[r²SCAN] WRu2Ag [#63], lattice parameters set to WRu2Ir values: phonon-limited resistivity at 300 K = 56.4 μΩ cm
[r²SCAN] SrCa3Cu [Pm-3m]: phonon-limited resistivity at 300 K = 20.1 μΩ cm
[GGA-PBEsol] BaCaPdGa [#160]: phonon-limited resistivity at 300 K = 65.8 μΩ cm
[r²SCAN] CdAg [#129], lattice parameters set to AuAg values: phonon-limited resistivity at 300 K = 3.2 μΩ cm; vs lab value: unstrained CdAg (Pm-3m): resistivity 6.6 μΩ cm (298 K)
[r²SCAN] PtAl7 [#10]: phonon-limited resistivity at 300 K = 9.5 μΩ cm
[GGA-PBEsol] SrZn2Ge2 [#12] (remark: doubtful): phonon-limited resistivity at 300 K = 49.4 μΩ cm; vs lab value: SrZn2Ge2 (I4/mmm): resistivity 53.6 μΩ cm (single crystal, in the basal plane, 295 K, four-probe)
[r²SCAN] Y2GaGe [#38]: phonon-limited resistivity at 300 K = 37.8 μΩ cm
[GGA-PBEsol] SrCa2Al [#123]: phonon-limited resistivity at 300 K = 33.0 μΩ cm
[r²SCAN] TiCoSi [P-62m] (remark: doubtful): phonon-limited resistivity at 300 K = 95.5 μΩ cm
[GGA-PBEsol] CdSc2O [#160], lattice parameters set to MgSc2O values: phonon-limited resistivity at 300 K = 56.2 μΩ cm
[r²SCAN] In [I4/mmm], +1% uniaxial strain along [001]: phonon-limited resistivity at 300 K = 9.7 μΩ cm; vs lab value: unstrained In (I4/mmm): resistivity 8.75 μΩ cm (295 K, residual resistivity subtracted)
[GGA-PBEsol] V4SnB2Se [#187]: phonon-limited resistivity at 300 K = 28.6 μΩ cm
[r²SCAN] Hf3Ta2NbC6 [#164], lattice parameters set to Ti3Ta2NbC6 values: phonon-limited resistivity at 300 K = 12.7 μΩ cm
[GGA-PBEsol] NbPdGa [#187]: phonon-limited resistivity at 300 K = 60.8 μΩ cm
[r²SCAN] ScZrIn6 [P4/mmm]: phonon-limited resistivity at 300 K = 18.4 μΩ cm
[GGA-PBEsol] Zr2GaC [#160] (remark: doubtful: the cell's symmetry or starting geometry may have kept it from a lower structure): phonon-limited resistivity at 300 K = 28.4 μΩ cm